First-principles data

- UCa3N4 (I4/mmm): DFT-HSE06 calculated band gap 2.59 eV
- Fe3Te (P-3m1): DFT-r2SCAN calculated band gap 0.00 eV
- ZnCo4GdSi3 (P4/mmm): DFT-r2SCAN calculated band gap 0.00 eV
- Gd2Ni2Pb (Cmmm): DFT-r2SCAN calculated band gap 0.00 eV
- In2PS (P2/m): DFT-HSE06 calculated band gap 1.42 eV
- Ti2Fe3Zn2 (P6/mmm): DFT-PBE calculated band gap 0.00 eV
- CoS2O7 (C2): r²SCAN+U calculated band gap 3.70 eV
- zinc arsenide (Zn3As2) (P4_2/nmc): HSE06 with spin-orbit coupling calculated band gap 0.62 eV [expt.: Zn3As2 (I41/acd): band gap 1.0 eV]
- Cs2SiS3 (C2/m): DFT-PBE calculated band gap 2.94 eV
- Te4Se5 (P3m1): DFT-HSE06 calculated band gap 0.26 eV
- lithium aluminate (LiAlO2) (P6_3mc): DFT-HSE06 calculated band gap 8.35 eV
- SnPt2La (P6_3/mmc): DFT-r2SCAN calculated band gap 0.00 eV
- B2PN (I-42d): DFT-HSE06 calculated band gap 3.33 eV
- Na2PdSe2 (Immm): DFT-HSE06 calculated band gap 1.04 eV
- Ni4SnP3 (Pmn21): DFT-r2SCAN calculated band gap 0.00 eV
- Rb7Mn8F23 (Amm2): PBE0 calculated band gap 5.45 eV